DFT results

monoclinic tungsten diarsenide (010) surface in C2/m, #12, 8.2 Å slab by r2SCAN => mean density of states in a window of roughly ±0.2 eV centred on EF 0.486 states/eV per atom
V7Ge in Pm-3, Al substituting for Ge, 1 in 4 by PBEsol => mean density of states in a window of roughly ±0.4 eV centred on EF 1.069 states/eV per atom
monoclinic Ta5Nb2MoC8 (tantalum niobium molybdenum carbide) in Pm, #6 by PET-OMAD-S (machine-learned potential) => B0 273 GPa
CaNi2O5 in Pmmn, Pt substituting for Ni, 1 in 8 by r2SCAN => a-axis length 3.663 Å, lattice parameter b 10.58 Å, c-axis lattice parameter 5.419 Å, average bond length at the dopant site (5 nearest neighbors) 2.023 Å, atomic volume change ΔΩ/Ω0 2.675 %
CuNiO2 (copper nickel oxide), (100) slab, about 7 Å thick, orientation given in the ordered crystal's axes, with silver in place of the outermost copper by BEEF-vdW => E_vac − EF 6.3 eV
orthorhombic TiHf2NbO8 (titanium hafnium niobium oxide) in Cmm2, #35 by r2SCAN => mean density of states in a window of roughly ±0.4 eV centred on EF 0.250 states/eV per atom, spin polarization near the Fermi level 71.89 %, highest spin moment of any atom 0.532 μB
9R copper (0001) surface, 12.4 Å slab by r²SCAN+D3(BJ) => surface energy γ 2.2 J/m^2; vs expt.: Cu (Fm-3m): mean surface energy = 1.72 J/m² (solid at melting point)
monoclinic RbNaZnS2 (rubidium sodium zinc sulfide) in C2/c, #15, (100) facet, 10.1 Å slab by MS1 => ionization potential (IP) 4.9 eV
tetragonal Ba2S (barium sulfide) in P4/nmm, #129, neutral V_Ba (13-fold site), 24-atom supercell, S-rich conditions by LDA (remark: doubtful: it includes the strain energy of another functional's geometry) => energy of formation -0.4 eV
Zr3Ti3Ge2Si in P31m, neutral Ge vacancy, 27-atom cell by r²SCAN+D3(BJ)-ATM => mean density of states in a window of roughly ±0.4 eV centred on EF 0.661 states/eV per atom
Cu2ZnI4 in P-42m, neutral Zn vacancy, 28-atom cell by HSE06 => computed maximum gap around the Fermi energy 2.802 eV, computed highest occupied to lowest unoccupied eigenvalue gap 0.000 eV; vs expt.: Cu2ZnI4 (I-42m): band gap = 3.1 eV (film, optical absorption)
monoclinic Bi2InS4Cl (010) surface in C2/m, #12, 7.8 Å slab by SevenNet-l3i5 (machine-learned potential) => surface energy γ 0.2 J/m^2
TlFeSe2 in C2/m, (100) surface, 10.3 Å film by LDA (remark: not the ground state; doubtful: it includes the strain energy of another functional's geometry) => surface energy γ 0.3 J/m^2
Pb2TiNbO6 in P4/mmm, Sn substituting for Pb, 1 in 8 by PBEsol+DMFT => largest long-lived d-shell local moment in the paramagnetic state 0.157 μB, largest instantaneous d-shell magnetic moment 1.453 μB
TaMo7 in R-3m, (10-10) surface, 5.1 Å film by PBEsol => mean density of states in a window of roughly ±0.2 eV centred on EF 1.113 states/eV per atom
monoclinic ZnGePAs in Cc, #9 by PBEsol => formation energy per atom -0.2 eV per atom